compound & symmetry & system & theory & theoretical energy band gap [eV] & lab value \\
\hline
SnPtS$_{2}$Se$_{2}$ & P2/m & ultrathin sheet, number of layers: 1 & r2SCAN+D3(BJ) & 1.46 & - \\
wurtzite ZnO & P6$_{3}$mc & (10-10) face, 11.4 Å thick & GGA-PBEsol & 1.11 & bulk ZnO (wurtzite, P63mc): band gap = 3.37 eV (bulk) \\
LuAlO$_{3}$ & R3c & - & HSE06@PBE & 6.79 & - \\
monoclinic Ga2S3 & Cc & (010) surface, 13.1 Å film & GGA-PBE & 1.73 & bulk Ga2S3 (Cc): band gap = 3.2 eV \\
GaInO$_{3}$ & R-3 & - & PBE0@PBE & 4.05 & GaInO3 (β-Ga2O3 type, C2/m): band gap = 3.3 eV (approximate) \\
In$_{2}$CS & R3m & (11-20) face, 7.6 Å thick & DFT-LDA & 0.54 & - \\
Ga$_{2}$AsP & Cm & (010) face, 17.6 Å thick & GGA-PBE & 1.24 & bulk GaP0.5As0.5 (alloy, F-43m): band gap = 2.05 eV \\
zinc-blende BP & F-43m & (110) surface, 6.4 Å film & GGA-PBE & 0.64 & bulk BP (F-43m): band gap = 2.0 eV (300 K) \\
α-GaN & - & - & GGA-PBEsol & 1.91 & band gap = 3.39 eV (bulk) \\
Hg$_{3}$MgS$_{3}$Se & Pm & - & HSE06 hybrid DFT & 1.10 & - \\
HfZrIn$_{2}$ & P2$_{1}$/m & (010) face, 6.1 Å thick & GGA-PBEsol & 0.00 & - \\
Ni$_{3}$P$_{2}$Cl$_{2}$ & C2/m & (010) face, 4.7 Å thick & optB88-vdW & 0.00 & - \\
Mn$_{2}$PdNi & - & (110) thin film, thickness ≈ 8 Å, indices referred to the ordered cell, Co substituted for the outermost Mn & GGA-PBE & 0.00 & - \\
In$_{2}$TeSe & Cm & ultrathin sheet, number of layers: 1 & HSE06@PBE & 2.11 & - \\
IrCoAl$_{2}$ & - & (110) thin film, ~8 Å thick, outermost Al replaced by Pt & GGA-PBEsol & 0.00 & - \\
orthorhombic Bi$_{2}$Se$_{3}$ & Pnma & (001) face, 11.4 Å thick & HSE06@PBE & 1.85 & bulk Bi2Se3 (tetradymite type, R-3m): band gap = 0.28 eV \\
InGaAsP & P3m1 & (11-20) face, 6.2 Å thick & GGA-PBEsol & 1.07 & - \\
MnP$_{2}$SnS$_{6}$ & - & ultrathin sheet & DFT-LDA & 0.65 & - \\
Sn$_{3}$Si$_{5}$ & P-43m & - & GGA-PBE & 0.39 & - \\
GaAlAs$_{2}$ & Pmn2$_{1}$ & - & HSE06@PBE & 1.96 & - \\
SiGe & Cm & (010) face, H-terminated 3.9 Å slab & PBE0@PBE & 3.49 & Si0.5Ge0.5 (alloy, amorphous): optical gap = 1.43 eV (film, hydrogenated a-Si,Ge:H, about 50 at.% Ge, magnetron sputtered, Tauc plot) \\
InSbTeSe$_{2}$ & - & ultrathin sheet & HSE06 hybrid DFT & 1.05 & - \\
ScAlIn$_{2}$O$_{6}$ & R3 & - & HSE06 hybrid DFT & 4.37 & - \\
Cs$_{2}$NbSbO$_{6}$ & Fm-3m & - & HSE06 hybrid DFT & 2.66 & - \\